Computed values

[hybrid DFT (HSE06)] Mg2Zn4Se5S [P1, #1]: cell volume per atom = 23.6 Å³ per atom
[MS0] Pt5Au [P4/mmm, #123]: cell volume per atom = 15.0 Å³ per atom
[DFT-LDA] Sc2CuAgO4 [P-6m2, #187]: cell volume per atom = 12.7 Å³ per atom
[DFT (PBEsol)] MoCo2NiSi5 [Cm, #8]: cell volume per atom = 13.1 Å³ per atom
[DFT (PBEsol)] InGaB2As4 [Cm], at 2.5 GPa: cell volume per atom = 18.3 Å³ per atom
[DFT (PBEsol)] TaNb3As2N2 [Cm, #8], at 3 GPa: cell volume per atom = 13.6 Å³ per atom
[DFT (PBEsol)] Ba2LaRuO6 [R-3, #148], +1% uniaxial strain along [0001]: cell volume per atom = 15.5 Å³ per atom [experiment: unstrained Ba2LaRuO6 (P-1): volume = 15.59 Å³/atom (diffraction)]
[PET-OMat-S (machine-learned potential)] SnReS4 [Pmma, #51] (remark: doubtful: the cells may differ in a second way, such as a distortion that only some of them made, so their differences needn't come from the stated change): cell volume per atom = 21.1 Å³ per atom